We ran DFT (PBE) on MoGeSi (I4mm) and found that its average DOS within approximately ±0.2 eV of the Fermi level is 0.138 states/eV per atom.
When ordered Zr0.2Ti0.8N (R-3m) is calculated with r2SCAN meta-GGA, the average DOS within approximately ±0.2 eV of the Fermi level is 0.385 states/eV per atom.
We ran r2SCAN meta-GGA on Ni6TlAlN2 (P4/mmm) and found that its average DOS within approximately ±0.2 eV of the Fermi level is 0.458 states/eV per atom.
We ran PBE+D3(BJ) on BiVS4 (P-6m2) and found that its average DOS within approximately ±0.2 eV of the Fermi level is 0.689 states/eV per atom, its degree of spin polarisation around E_F is -20.61 % and its max. atomic spin moment m_s is 0.796 μ_B.
We ran DFT-LDA on beta-Ti and found that its average DOS within approximately ±0.2 eV of the Fermi level is 2.001 states/eV per atom and its ⟨v_F⟩ is 3.272 10⁵ m/s.
We ran TPSS on rock salt LaSb (at p = 2 GPa) and found that its average DOS within approximately ±0.2 eV of the Fermi level is 0.149 states/eV per atom.
We ran DFT (PBE) on BaCd3O4 (Pm-3m) and found that its average DOS within approximately ±0.2 eV of the Fermi level is 0.143 states/eV per atom.
We ran DFT (PBE) on CdO (Fm-3m) (remark: doubtful) and found that its average DOS within approximately ±0.2 eV of the Fermi level is 0.045 states/eV per atom, its Hill shear modulus is 45.00 GPa, its modulus of elasticity (Hill average) is 120.7 GPa, its single-crystal elastic constant C11 is 183.8 GPa, its single-crystal elastic constant C12 is 98.17 GPa and its Voigt-Reuss-Hill Poisson ratio ν_VRH is 0.341.
When ZrSnSe4 (P2/m) (+3% (100) biaxial strain) is calculated with DFT (PBE) (remark: doubtful: the k-mesh, or the interpolation on it, may be too coarse), the average DOS within approximately ±0.2 eV of the Fermi level is 0.231 states/eV per atom.
When Heusler MnPd2Sb (Fm-3m) (+0.8% uniaxial strain along [001]) is calculated with DFT (PBEsol), the average DOS within approximately ±0.2 eV of the Fermi level is 0.430 states/eV per atom, the ⟨v_F⟩ is 5.371 10⁵ m/s, the degree of spin polarisation around E_F is -15.27 %, the max. atomic spin moment m_s is 3.928 μ_B, the elastic strain energy is -0.114 meV/atom and the σ_uniaxial (tensile > 0) is -0.189 GPa. As measured, unstrained MnPd2Sb (Fm-3m) has an ordered moment of 4.4 μB (for Mn, magnetic and neutron diffraction study).
When ZnMn5Ir2 (Amm2) is calculated with DFT (PBE) (remark: doubtful), the average DOS within approximately ±0.2 eV of the Fermi level is 1.018 states/eV per atom, the degree of spin polarisation around E_F is -23.01 % and the max. atomic spin moment m_s is 2.864 μ_B.
When PtNiGe2 (Pmn21) (-2% uniaxial strain along [010]) is calculated with DFT (PBE), the average DOS within approximately ±0.2 eV of the Fermi level is 0.343 states/eV per atom.
When Bi2RuFeO6 (R3) is calculated with r2SCAN meta-GGA, the average DOS within approximately ±0.2 eV of the Fermi level is 0.358 states/eV per atom, the degree of spin polarisation around E_F is -99.78 % and the max. atomic spin moment m_s is 3.903 μ_B.
We ran rev-vdW-DF2 on Zn3GeO4 (Cm) (on the lattice of Sn3GeO4) (remark: doubtful) and found that its average DOS within approximately ±0.2 eV of the Fermi level is 0.081 states/eV per atom.
When Sr2ScReO6 (Fm-3m) (+1.5% (001) biaxial strain) is calculated with optB86b-vdW, the average DOS within approximately ±0.2 eV of the Fermi level is 0.439 states/eV per atom.
We ran AM05 on CrMnSb2 (P-3m1) and found that its average DOS within approximately ±0.2 eV of the Fermi level is 0.618 states/eV per atom, its ⟨v_F⟩ is 4.191 10⁵ m/s, its degree of spin polarisation around E_F is 6.79 % and its max. atomic spin moment m_s is 3.028 μ_B.